## γ-CsPbI$_3$, (001) plane strained biaxially by +0.75%
HSE06 results
cell volume per atom: 47.9 Å³/atom
observed: unstrained CsPbI3 (Pnma): volume 47.46 Å³/atom (295 K, diffraction)

## Ru$_2$Ir$_9$Co (space group #123), P = 4.5 GPa
PBEsol results
net spin moment: 0.05 Bohr magnetons per atom

## MnAu3Cd (space group P21/m)
HSE06 results
average DOS within approximately ±0.2 eV of the Fermi level: 0.269 states/eV per atom
spin polarization ratio near the Fermi energy: -9.89 %
largest on-site spin moment: 4.560 μ_B

## Pt$_3$Si (space group #12), (100) plane strained biaxially by -3%
PBEsol results
cell volume per atom: 14.3 Å³/atom

## PbTiAs$_2$O$_8$ (space group #12), (010) plane strained biaxially by +3%
vdW-DF2 results
remark: doubtful
harmonic mean of the directional hole effective masses: 2.334 m₀

## C$_4$F$_4$S$_3$ (space group #2)
HISS+SOC results
remark: doubtful
electron effective mass: 3.31 m₀

## spinel MgV$_2$O$_4$
LAK results
remark: not the ground state; doubtful: it includes the strain energy of another functional's geometry
formation energy: -2.86 eV/atom

## MgBeSnPbAs4 (space group C2)
HSE06 results
unit cell dimension a: 8.253 Å
length of lattice vector b: 11.85 Å
cell length c: 13.05 Å
mass per unit volume: 5.418 g/cm³
mean NN distance: 2.413 Å
lattice parameter β (conventional cell): 108.4 degrees